AlB2-type hafnium diboride in P6/mmm, hexagonal by TPSS => atomic volume 10 Å3/atom; vs measured: volume = 9.90 Å³/atom (diffraction)
trigonal CuScSe2 in P3m1, trigonal by HSE => atomic volume 21 Å3/atom